Computed values

DFT-r2SCAN run on Sn9Ge3Si8 [#5], +2% strain along [001], no Poisson relaxation finished: calculated E_g = 0.0 eV
DFT-r2SCAN run on CuZrP2 [#129], P = 6 GPa finished: unit-cell parameter a = 3.552 Å, c = 9.192 Å, crystal density = 6.207 g cm⁻³, average nearest-neighbor distance ⟨d_NN⟩ = 2.488 Å, shortest Cu nearest-neighbour distance = 2.379 Å, maximum distance from Cu to its first-shell neighbors = 2.512 Å
PET-OMAD-S (machine-learned potential) run on AuSb2 [#225] finished: mean atomic volume = 26 A^3/atom [experiment: volume 24.57 Å³/atom (diffraction)]
HSE12 run on Sr2In [#189] finished: single-crystal elastic constant C44 = 18.24 GPa, Poisson's ratio (Hill) = 0.233, polycrystalline longitudinal sound velocity = 3.238 km s⁻¹, aggregate shear-wave velocity V_S = 1.911 km s⁻¹, Debye temperature derived from elastic moduli = 183.1 K
DFT-HSE06 run on Pd3Mn7 [#12] (remark: doubtful: it includes the strain energy of another functional's geometry) finished: formation energy per atom = 0.1 eV atom⁻¹
DFT-HSE06 run on Mn4P3 [#12], P = 9 GPa finished: net magnetization = 1.5 μ_B/atom
optB88-vdW run on CsGeO6Cl [#149], uniaxial [11-20] strain of +1.6% (remark: doubtful) finished: directional harmonic mean hole mass ⟨1/m_h*⟩⁻¹ = 5.834 m0
DFT-r2SCAN run on LiVSe2 [#160], under biaxial strain of -0.75% in the (0001) plane finished: directional harmonic mean hole mass ⟨1/m_h*⟩⁻¹ = 1.296 m0, strain energy = 1.092 meV/atom, avg. in-plane stress (+ = tension) = -1.387 GPa
r2SCAN+D3(BJ) run on C20H8N2S4 [P21], at 4.5 GPa finished: directional harmonic mean hole mass ⟨1/m_h*⟩⁻¹ = 1.355 m0
PBEsol+D3(BJ) run on PbCd2ZnSe4 [Cm], +1.6% biaxial strain in the (010) plane (remark: doubtful: the gap is so narrow that the bands may be crossed or inverted) finished: calculated E_g = 0.1 eV
optB86b-vdW run on Cr2MoVN4 [#187], under biaxial strain of -1.5% in the (0001) plane finished: density of states N(E) averaged over approximately E_F ± 0.2 eV = 0.498 states/eV per atom
DFT-r2SCAN run on TiNbPt10 [#12] finished: density of states N(E) averaged over approximately E_F ± 0.4 eV = 0.772 states/eV per atom
LAK run on In4PSb3 [#121] finished: mean atomic volume = 34 A^3/atom
r2SCAN+D3(BJ) run on C5H4O3 [#14], P = 4 GPa finished: mean atomic volume = 8 A^3/atom [experiment: C5H4O3 (P21/c) at ambient pressure: volume 9.97 Å³/atom (120 K, diffraction)]
DFT-r2SCAN run on Re3ZrS4Te4 [R3m] finished: formation energy per atom = -0.6 eV atom⁻¹
evGW0@PBEsol run on Ga8N2AsP3Sb2 [#5] finished: calculated E_g = 1.5 eV
DFT-r2SCAN run on LaPdInGa2 [Imm2], +4.5% biaxial strain in the (100) plane, other dimensions held finished: calculated E_g = 0.0 eV
rev-vdW-DF2 run on NbW2S5Te [#8], under biaxial strain of -0.5% in the (010) plane finished: calculated E_g = 0.0 eV
BLYP run on Ti3Co2RuSi3 [#38] (remark: doubtful: the average over energy may be far from the value at the Fermi level itself, and can even change the other way) finished: density of states N(E) averaged over approximately E_F ± 0.2 eV = 0.668 states/eV per atom
DFT-r2SCAN run on Ba4Pb3O10 [I4/mmm] finished: mean atomic volume = 17 A^3/atom
PET-OMat-S (machine-learned potential) run on HgCdSeTe [Fmm2] finished: formation energy per atom = -0.3 eV atom⁻¹
DFT-HSE06 run on In2Ga3AlAs6 [C222], +1.5% biaxial strain in the (001) plane finished: calculated direct gap E_g,dir = 0.946 eV, strain energy = 3.404 meV/atom, avg. in-plane stress (+ = tension) = 1.504 GPa
DFT-PBEsol run on CaMgCo2Si2 [#164] finished: mean atomic volume = 16 A^3/atom
r2SCAN+D3(BJ) run on Ba2Ag2S2Se [#12] finished: directional harmonic mean hole mass ⟨1/m_h*⟩⁻¹ = 0.857 m0
r2SCAN+SOC run on Ni8Ga [#139] finished: net magnetization = 0.5 μ_B/atom
DFT (LDA) run on PSeCl [P21/m] finished: extinction coefficient at 193 nm = 2.067
DFT-r2SCAN run on HfTaNb2S8 [#12], under biaxial strain of +1% in the (100) plane finished: density of states N(E) averaged over approximately E_F ± 0.4 eV = 0.377 states/eV per atom
DFT-r2SCAN run on Hg3BiI3 [#6], uniaxial [010] strain of -3% finished: unit-cell parameter a = 7.637 Å, cell parameter along the b axis = 4.982 Å, c = 7.678 Å, crystal density = 6.957 g cm⁻³, average nearest-neighbor distance ⟨d_NN⟩ = 2.849 Å, shortest Hg nearest-neighbour distance = 2.764 Å
SevenNet-0 (machine-learned potential) run on CaYSeS [#99] finished: mean atomic volume = 24 A^3/atom
DFT-PBEsol run on ScCsSe2 [#166] finished: directional harmonic mean hole mass ⟨1/m_h*⟩⁻¹ = 0.373 m0, VRH shear modulus G = 25.73 GPa, E_VRH = 64.20 GPa, single-crystal elastic constant C11 = 73.94 GPa, single-crystal elastic constant C12 = 21.64 GPa
SevenNet-l3i5 (machine-learned potential) run on RbClF [#139] finished: mean atomic volume = 26 A^3/atom
SCAN0 run on In3AlSb4 [#7] (remark: doubtful: it includes the strain energy of another functional's geometry) finished: ΔE relative to the I-42m configuration = 3.096 meV/atom